DFT results

## rocksalt yttrium(III) nitride (Fm-3m), -1.6% biaxial strain parallel to (001)
PET-OMat-S (machine-learned potential) results
atomic volume: 14.4 A^3/atom
experiment: unstrained YN (Fm-3m): volume = 14.50 Å³/atom (diffraction)

## Ti3CoPd2Ge3 (Amm2), uniaxial strain ε = -2% along [001]
DFT (r2SCAN) results
atomic volume: 14.8 A^3/atom

## 24R-SiC (R3m), -1% biaxial strain in the (0001) plane
DFT (PBEsol) results
theoretical minimum direct band gap: 2.696 eV
experiment: unstrained SiC (cubic, F-43m): smallest direct gap = 6.0 eV (300 K)

## Mn3Fe3Ni2 (P4mm)
MEAM (force field) results
B_0: 158 GPa

## CSi5 (P3m1)
GFN1-xTB (tight binding) results
B_0: 92 GPa

## HfZrNbN3 (P-3m1), uniaxial strain ε = -2% along [11-20]
DFT (PBE) results
theoretical band gap E_g: 0.00 eV

## Bi3AsO7 (P-1), +0.5% biaxial strain parallel to (001)
DFT (PBE) results
unit cell dimension a: 6.480 Å
lattice parameter b: 7.178 Å
cell parameter along the c axis: 7.550 Å
crystal density: 8.267 g/cm^3
mean nearest-neighbour (NN) spacing: 2.009 Å
shortest As–X distance (X in the first shell): 1.840 Å

## ordered Mo0.75W0.25Se2 (Pmm2), -1.5% biaxial strain parallel to (010)
DFT-LDA results
hole effective mass m_h* harmonically averaged over directions: 1.021 m_e

## MgZn5O6 (P31m), -0.75% biaxial strain parallel to (0001)
GLLB-SC results
theoretical band gap E_g: 2.89 eV

## cubic perovskite lanthanum aluminium oxide, uniaxial strain ε = +2% along [110]
PBE+D4 results
hole effective mass m_h* harmonically averaged over directions: 0.871 m_e

## ordered Cs0.5K0.5Cl (R-3m), at 2 gigapascals
PET-OMAD-S (machine-learned potential) results
Voigt–Reuss–Hill shear modulus: 9.16 GPa
isotropic Young's modulus in the Voigt–Reuss–Hill (VRH) scheme: 24.53 GPa
elastic constant C11: 36.61 GPa
elastic constant C12: 15.09 GPa
elastic constant C13: 23.07 GPa
elastic constant C33: 32.88 GPa

## cubic perovskite RbMnF3 (Pm-3m), +2% uniaxial strain along [110]
DFT-LDA results
crystal density: 4.646 g/cm^3
mean nearest-neighbour (NN) spacing: 2.229 Å
shortest Rb–X distance (X in the first shell): 2.891 Å
longest center-to-vertex distance in the Rb coordination polyhedron: 2.972 Å
average Poisson strain: -0.591 %
experiment: unstrained RbMnF3 (Pm-3m): density = 4.298 g/cm³ (single crystal, 298 K, X-ray lattice constant)

## InGa2AlO6 (R3), -1.5% biaxial strain in the (0001) plane
HSE06@PBE results
theoretical minimum direct band gap: 4.676 eV

## trigonal GST147, -2.4% biaxial strain parallel to (0001)
r²SCAN+rVV10 results
theoretical band gap E_g: 0.20 eV
experiment: GeSb4Te7 (amorphous): optical gap = 0.5 eV (film, optical transmission)

## ordered Hf0.5Zr0.5O2 (P-4m2), +0.8% biaxial strain parallel to (001)
DFT (PBE) results
atomic volume: 11.4 A^3/atom

## TaWCo6 (P4/mmm)
DFT (PBEsol) results
formation energy per atom: -0.20 eV atom⁻¹

## Hf2GeTiO8 (P-4m2), keeping the Hf2ZrTiO8 lattice
DFT (PBE) results
mean nearest-neighbour (NN) spacing: 2.004 Å
average distance from the Ge site to its 4 nearest neighbors: 1.986 Å

## ordered In0.5Al0.5Sb (P-4m2), at 2 gigapascals
DFT (PBEsol) results
atomic volume: 30.6 A^3/atom

## GeTiO4 (P-421m)
DFT (PBEsol) results
crystal density: 5.151 g/cm^3
mean nearest-neighbour (NN) spacing: 1.905 Å
unit cell dimension a: 4.497 Å
cell parameter along the c axis: 5.883 Å
average distance from the Ti site to its 6 nearest neighbors: 1.953 Å

## WTe2, sheet
DFT (PBE) results
mean in-plane stiffness (2D Young's modulus): 87.00 N/m

## hcp elemental ruthenium (P63/mmc), under biaxial strain of +3% in the (10-10) plane, other dimensions fixed
EAM (force field) results
softest optical mode frequency at q = 0 (negative if unstable): 188.1 1/cm

## ordered Cd0.5Zn0.5F2 (Cmmm)
DFT (PBEsol) results
formation energy per atom: -2.21 eV atom⁻¹

## 1:2 ordered perovskite barium magnesium niobium oxide
DFT (r2SCAN) results
unit cell dimension a: 5.782 Å
cell parameter along the c axis: 7.096 Å
crystal density: 6.192 g/cm^3
mean nearest-neighbour (NN) spacing: 2.165 Å
shortest O–X distance (X in the first shell): 1.925 Å
longest center-to-vertex distance in the O coordination polyhedron: 2.117 Å
experiment: a = 5.776, c = 7.089 Å (hexagonal perovskite, ceramic, 298 K), density = 6.211 g/cm³ (perovskite, theoretical density from lattice constants)

## TiTa (R-3m)
PET-MAD-S 1.6 (machine-learned potential) results
atomic volume: 18.1 A^3/atom

## magnesium germanium nitride (P3m1), +2% biaxial strain parallel to (0001)
PBE+D3(BJ) results
atomic volume: 12.6 A^3/atom

## CuCrO2F2 (P21/m)
PBE+U results
formation energy per atom: -1.87 eV atom⁻¹

## fluorite-type CoSi2 (Fm-3m), +1.2% biaxial strain in the (001) plane
PW91 results
density of states within about 0.2 eV of the Fermi energy: 0.355 states/eV per atom
Fermi velocity averaged over the Fermi surface: 7.247 10⁵ m/s
strain energy per atom: 2.046 meV/atom

## YInN2 (R-3m)
PET-OMat-S (machine-learned potential) results
elastic constant C44: 59.97 GPa
isotropic Poisson ratio (VRH): 0.292
aggregate compressional wave velocity V_P: 5.989 km s⁻¹
speed of sound (shear waves, polycrystal): 3.244 km s⁻¹
θ_D from elastic constants: 448.9 K

## Cs2NaSbCl6 (P4/mmm), P4/mmm order with 33% unlike pairs
r²SCAN+rVV10 results
remark: doubtful: it includes the strain energy of another functional's geometry
energy per atom referenced to the Fm-3m atomic arrangement: 69.86 meV/atom

## Au4SnSb (R3)
DFT (PBE) results
atomic volume: 21.2 A^3/atom

## Sr2Bi (I4/mmm)
CHGNet 0.3.0 (machine-learned potential) results
atomic volume: 41.0 A^3/atom
experiment: volume = 36.98 Å³/atom (diffraction)

## SnGe4SeTe4 (Cm), under biaxial strain of +2% in the (010) plane, other dimensions fixed
PET-OMAD-S (machine-learned potential) results
strain energy per atom: 5.566 meV/atom
mean in-plane stress (negative in compression): 1.600 GPa